r²SCAN+rVV10 gives Ba2PbO3 (P321) a net moment of 0.00 μB per atom.
r²SCAN predicts that LiBiSiO5 (Cc, No. 9) has a calculated least direct gap of 1.50 eV.
r²SCAN+rVV10 predicts that PdPt2In2Sn (Cmmm, No. 65) has a highest plasma frequency of any direction of 7.65 eV and a difference between the highest and the lowest plasma frequency of 3.93 eV.
HSE06 gives NaMgSb (P4/nmm, No. 129) a volume of 27.5 Å³ per atom. Experiment gives it a volume of 27.57 Å³/atom (diffraction).
r²SCAN gives cryolite-type Na3LuF6 an electronic permittivity of 1.95, a lowest optical vibration at Γ of -47 cm⁻¹ and a highest vibration at Γ, with the longitudinal shift of 495 cm⁻¹.
r²SCAN, averaged at 300 K gives sulvanite-type Cu3TaSe4 (P-43m) a mean hole mass of 0.83 mₑ.
r²SCAN+rVV10 predicts that Hg3As2O2F8 (P-1, No. 2) (no spin) has an energy of formation of -1.76 eV per atom.
r²SCAN+rVV10 gives Li2MgSnTe4 (I-4) a density of 4.26 g/cm³, an energy above competing phases of 14 meV/atom and a cohesive energy of 3.07 eV/atom.
GGA-PBE predicts that YPd2As2 (I4/mmm, No. 139) has a net moment of 0.00 μB per atom.
HSE06 gives CuScS2 (P3m1) a volume of 18.4 Å³ per atom. When CuScS2 (P3m1) is measured, the volume is 18.40 Å³/atom (diffraction).
r²SCAN+rVV10 gives TaP2 (C2/m, No. 12) a net moment of 0.00 μB per atom.
r²SCAN predicts that SrTiO3 (R3m) has an electronic permittivity of 5.49, a lowest optical vibration at Γ of 83 cm⁻¹ and a highest vibration at Γ, with the longitudinal shift of 777 cm⁻¹. Measurements on SrTiO3 (Pm-3m) find an electronic permittivity of 6.1 (refractive index squared).
r²SCAN+rVV10 predicts that Cu2ICl (P-3m1, No. 164) has a net moment of 0.00 μB per atom.
r²SCAN, for the best-conducting or the mean polarisation predicts that SrPd3B2 (P6/mmm, No. 191) has an energy of the lowest plasmon for the best-conducting or the mean polarisation of 12.35 eV.
r²SCAN gives Na2NiRuAs2 (P-4m2, No. 115) (remark: the magnetic order is undecided) a net moment of 0.13 μB per atom.
r²SCAN, of the electrons alone, at long wavelengths gives KBr2Cl (C2/m, No. 12) a birefringence of 1.406 and a refractive index of 2.077.